As measured, unstrained In2S3 (beta, I41/amd) has a highest zone-centre phonon of 368 cm⁻¹ (300 K, Raman). Within PET-MAD-S 1.6+D3(BJ) (machine-learned potential), In2S3 (R-3c) ((10-10) plane strained biaxially by +1%) (remark: without LO-TO splitting) is found to have a highest zone-center phonon of 348 cm-1.

Within DFT-PBEsol, Al4CuIr (I422) (remark: doubtful: the cell and its end members may not have kept one structure) is found to have an energy of mixing from Al2Cu and Al2Ir in the I4/mcm structure of -22.62 meV/atom.

ordered AlTe0.5Se0.25S0.25 (R3m) was studied in N12, where its calculated smallest direct gap equals 1.605 eV.

GaAl4P2N3 (C2) was studied in DFT-PBEsol, where its Vickers hardness (empirical estimate) equals 11.17 GPa, its longitudinal speed of sound in a polycrystal equals 8.351 km/s, its transverse speed of sound in a polycrystal equals 4.674 km/s and its elastic Debye temperature equals 645.5 K.

Within DFT-HSE06, Cd2Zn5O7 (R3m) (using the Mg2Zn5O7 cell parameters) is found to have a calculated smallest direct gap of 1.208 eV.

RuPt5 (C2/m) was studied in DFT-r2SCAN, where its density of states within about 0.2 eV of the Fermi level equals 1.365 states/eV per atom.

Within PET-OMat-S (machine-learned potential), Cd3S2Se (P31m) is found to have a mean lattice thermal conductivity at 300 K of 8.692 W/(m K), a lattice thermal conductivity across the c axis at 300 K of 8.284 W/(m K), a lattice thermal conductivity along the c axis at 300 K of 9.508 W/(m K) and a mean lattice thermal conductivity at 300 K with a single isotope of each element of 8.909 W/(m K).

Ga5N4Sb (I-4m2) was studied in MACE-MPA-0 (machine-learned potential) (remark: doubtful: it relaxed to a cell whose proportions differ from the given one's by over 8%), where its formation energy equals -0.28 eV/atom.

Cs2KMoBrF5 (I4mm) (+3% (001) biaxial strain, out-of-plane dimension fixed) was studied in CHGNet 0.3.0+D3(BJ) (machine-learned potential), where its lowest optical phonon at the zone centre (negative if imaginary) equals 14.17 cm⁻¹.

Within N12, AuCu3In2 (Amm2) is found to have a formation energy of -0.05 eV/atom.

In8PAs5Sb2 (R3m) was studied in DFT (LDA), where its calculated band gap equals 0.00 eV.

WPt (Pmma) was studied in MACE-MPA-0 (machine-learned potential), where its shear modulus (Hill average) equals 136.3 GPa, its Young's modulus (Hill average) equals 358.4 GPa, its highest zone-centre vibration of the computed cell equals 145.0 cm⁻¹, its Poisson's ratio (Hill average) equals 0.315, its longitudinal speed of sound in a polycrystal equals 4.963 km/s and its transverse speed of sound in a polycrystal equals 2.581 km/s.

Within DFT-r2SCAN, La2Cr2O3S2 (I4/mmm) (remark: not the ground state) is found to have a lowest optical phonon at the zone centre (negative if imaginary) of 65.27 cm⁻¹.

Ti2SSeTe2 (P3m1) (-3.6% biaxial strain in the (0001) plane) was studied in rVV10, where its lowest optical phonon at the zone centre (negative if imaginary) equals 23.03 cm⁻¹.

Within rVV10, CrF6 (R-3) (4 GPa) (remark: without LO-TO splitting) is found to have a highest zone-center phonon of 680 cm-1.

CeNiO3 (R-3c) was studied in DFT-HSE06 (remark: not the ground state; doubtful), where its calculated band gap equals 0.00 eV.

Within PBEsol+DMFT, Cr2CP2 (R-3m) is found to have a calculated band gap of 0.00 eV.

Ti3CuZn2 (P4mm) was studied in PET-OMat-S (machine-learned potential), where its bulk modulus equals 103 GPa.

Pt3SeS3Te2 (P3m1) was studied in optB88-vdW, where its density of states within about 0.2 eV of the Fermi level equals 0.364 states/eV per atom.

PtNi3S6 (R3) was studied in DFT-PBEsol, where its elastic constant C33 equals 163.7 GPa, its elastic constant C44 equals 47.34 GPa, its Poisson's ratio (Hill average) equals 0.349, its longitudinal speed of sound in a polycrystal equals 5.666 km/s, its transverse speed of sound in a polycrystal equals 2.729 km/s and its elastic Debye temperature equals 370.2 K.

Within HSE12s, GaMoO4F (P4/nmm) is found to have an electron effective mass of 1.40 m_e.

Within DFT (LDA), BaCaHgSb2 (Cmc21) (remark: doubtful: it includes the strain energy of another functional's geometry) is found to have a formation energy of -0.88 eV/atom.

MnFe2Ni (I4/mmm) was studied in HSE12s (remark: doubtful), where its volume equals 13.6 Å³/atom.

Sc2Cu3Zn (P-3m1) was studied in DFT-PBEsol, where its volume equals 15.0 Å³/atom.